DFT results

1. CoCuAl (F-43m, cubic): SCAN magnetization M 0.53 μ_B/atom
2. MnAuNiIn (F-43m, cubic), shear strain of +2.25% between the [110] and [001] directions: vdW-DF magnetization M 1.00 μ_B/atom
3. Cr3CoS4Br4, freestanding sheet, uniaxial strain of +1.2% parallel to the shortest primitive vector: HSE06 hybrid DFT magnetization M 0.75 μ_B/atom
4. Bi2Fe2Al2O9 (Pbam, orthorhombic): r2SCAN meta-GGA magnetization M 0.00 μ_B/atom
5. dicobalt boride (Co2B) (I4/mcm, tetragonal), biaxially strained by +3% in the (001) plane: DFT-LDA (remark: doubtful) magnetization M 0.46 μ_B/atom [lab value: unstrained Co2B (I4/mcm): saturation moment per atom 0.5222 μB (single crystal, easy-axis spontaneous magnetization from Arrott-Belov plots)]
6. CoZn5O6 (P3m1, trigonal), biaxially strained by -1% in the (0001) plane: GGA-PBEsol magnetization M 0.25 μ_B/atom
7. TaMnRuAl (F-43m, cubic), -1.5% biaxial strain in (001), no Poisson relaxation: vdW-DF-cx magnetization M 0.23 μ_B/atom
8. Mn2FeNi3 (Pmmm), -3% uniaxial strain along [100], other dimensions held: GGA-PBEsol magnetization M 0.99 μ_B/atom